First-principles data

Formula	Space group	System	experiment	Theory	Remark	Result
KClF<sub>6</sub>	R-3m	biaxially strained by -0.8% in the (11-20) plane	-	SCAN	doubtful	CBM effective mass 2.00 m_0
L12 Pt<sub>3</sub>Sn	Pm-3m	ε_[111] = +1%, uniaxial	unstrained Pt3Sn (Pm-3m): volume 16.00 Å³/atom (diffraction)	HSE12s	-	volume 16.1 Å3/atom
Pd<sub>3</sub>Pt<sub>2</sub>Fe<sub>3</sub>	R-3m	-	-	r2SCAN meta-GGA	not the ground state	D<sub>calc</sub> 12.71 g cm⁻³; average distance from each atom to its closest neighbor 2.546 Å; unit cell dimension a 4.330 Å; lattice constant c 21.18 Å; mean radius of the first coordination shell around the palladium site 2.806 Å
Cr<sub>3</sub>Al	Pm-3n	-	-	r2SCAN meta-GGA	-	Poisson's ratio (Hill) 0.265; longitudinal wave velocity of the polycrystalline aggregate 7.867 km/s; polycrystalline transverse sound velocity 4.447 km/s; Debye temperature from elastic wave velocities 647.0 K
ordered Zn<sub>0.75</sub>Mg<sub>0.25</sub>S	Cmmm	-	-	GGA-PBEsol	-	volume 16.2 Å3/atom
ordered Mg<sub>0.5</sub>Cd<sub>0.5</sub>S<sub>0.5</sub>Se<sub>0.5</sub>	R3m	ε_[0001] = +0.75%, uniaxial	-	r2SCAN meta-GGA	-	calculated minimum direct energy gap 1.728 eV
GaSeBr<sub>7</sub>	Pc	-	-	GW (G0W0@PBEsol)	-	calculated band-gap energy 3.70 eV
ordered LaTa<sub>0.5</sub>Nb<sub>0.5</sub>O<sub>4</sub>	C2	biaxially strained by -0.75% in the (100) plane	-	SevenNet-l3i5 (machine-learned potential)	-	energy relative to the unstrained structure 0.770 meV/atom; mean in-plane stress σ<sub>∥</sub> (positive = tensile) -1.196 GPa
Mg<sub>2</sub>SnHgSe<sub>4</sub>	C2/m	-	-	GGA-PBEsol	-	enthalpy of formation -0.72 eV/atom
Ba<sub>3</sub>Mg<sub>4</sub>La	P4/mmm	-	-	PET-OMat-S (machine-learned potential)	without LO-TO splitting	highest optical phonon frequency at Γ 165 1/cm
C<sub>10</sub>H<sub>8</sub>BrP<sub>3</sub>O<sub>2</sub>	P2<sub>1</sub>/m	-	-	r²SCAN+D3(BJ)	-	calculated minimum direct energy gap 2.635 eV
ordered In<sub>0.2</sub>Sc<sub>0.8</sub>N	R-3m	-	-	PET-OMat-S (machine-learned potential)	-	softest optical mode frequency at q = 0 (negative if unstable) 94.43 1/cm